First-principles data

Task: estimate the DD-RSH-CAM with spin-orbit coupling result for triclinic Cs2PSe5 (P-1, No. 2).
Answer: calculated excess of the least direct gap over the band gap by DD-RSH-CAM 0.12 eV

Task: estimate the r2SCAN+rVV10 fit to orders, Monte Carlo result for tetragonal vanadium(III) oxyfluoride (P41212, No. 92) (transition: Curie).
Answer: Curie temperature by the fit to orders 211 K

Q: What does r2SCAN+rVV10 give for Sr2BN2I (P-6m2)?
A: The mean electron effective mass is 0.41 m_e.

Q: What does r2SCAN+rVV10 give for calcite-type magnesium carbonate?
A: The density is 3.05 g/cm³, the energy above competing phases is -178 meV/atom and the cohesive energy is 5.87 eV/atom.
Experimentally, MgCO3 (R-3c) has a density of 3 g/cm³ (magnesite, 288 to 293 K) and a cohesive energy of 2725 kJ/mol (standard enthalpy of atomization).

Q: What does DD-r2SCANH with spin-orbit coupling give for trigonal K2PtAs2Se6 (P-3, No. 147)?
A: The excess of the least direct gap over the band gap by DD-r2SCANH is 0.43 eV.

Q: What does hybrid DFT (HSE06) give for orthorhombic GePS (P2221, No. 17)?
A: The calculated band gap is 2.53 eV.

Task: estimate the DFT (r2SCAN) result for RbFeO2 (I-42d).
Answer: formation energy -1.79 eV/atom

Q: What does DFT (r2SCAN) give for hexagonal SrHgPb (P63/mmc, No. 194)?
A: The net magnetic moment is 0.00 μB/atom.

Task: estimate the hybrid DFT (HSE06) result for monoclinic ScSb3F12 (Cm, No. 8).
Answer: calculated least direct gap 6.27 eV

Q: What does DFT (r2SCAN) give for tetragonal Ag5(PO4)Se (P4/nmm, No. 129)?
A: The calculated band gap is 0.62 eV.

Task: estimate the hybrid DFT (HSE06) result for hexagonal Ba2SrI6 (P-6, No. 174).
Answer: calculated least direct gap 4.01 eV

Task: estimate the DFT (r2SCAN) result for Na2NiP2 (Cmcm).
Answer: net magnetic moment 0.00 μB/atom

Task: estimate the DFT (r2SCAN) result for SrZnOS (P63mc).
Answer: share of O p in the valence edge 29 %

Task: estimate the DFT (r2SCAN) result for tetragonal Ba2Hg (P4/mmm, No. 123).
Answer: formation energy -0.41 eV/atom

Task: estimate the hybrid DFT (HSE06) result for monoclinic TlAuS3 (C2/c, No. 15).
Answer: calculated band gap 2.05 eV

Task: estimate the hybrid DFT (HSE06) result for Pm4Lu2O9 (C2/m) (remark: 4f levels left out).
Answer: calculated least direct gap 5.24 eV

Q: What does PBE+U give for tetragonal chromium arsenate (P-421m, No. 113)?
A: The formation energy is -1.85 eV/atom.
Experiment gives CrAsO4 (phase not stated) a formation enthalpy of -1062.1 kJ/mol, or -1.8347 eV/atom (298.15 K).

Q: What does r2SCAN+rVV10 give for orthorhombic LaAgGa2 (Cmcm, No. 63) (nonmagnetic calculation)?
A: The shear modulus is 34.7 GPa and the Young's modulus is 91.1 GPa.

Task: estimate the DFT (r2SCAN) result for tetragonal PbHgF4 (P4/mmm, No. 123).
Answer: net magnetic moment 0.00 μB/atom

Task: estimate the DFT (r2SCAN) result for monoclinic RbRhF4 (C2/c, No. 15).
Answer: formation energy -2.27 eV/atom

Q: What does DFT (r2SCAN) give for orthorhombic potassium hexafluorophosphate (Cmc21, No. 36)?
A: The energy above competing phases is 10 meV/atom.

Task: estimate the vdW-DF-cx result for trigonal AgNb2Se4 (P3m1, No. 156).
Answer: net magnetic moment 0.00 μB/atom

Q: What does DFT (r2SCAN) give for ScRe2 (Fd-3m)?
A: The volume is 17.2 Å³/atom.
Experiment gives ScRe2 (P63/mmc) a volume of 17.23 Å³/atom (diffraction).

Task: estimate the r2SCAN+U result for FeRuO4 (Cmmm).
Answer: density 5.82 g/cm³ and states at Fermi level 0.127 per eV per atom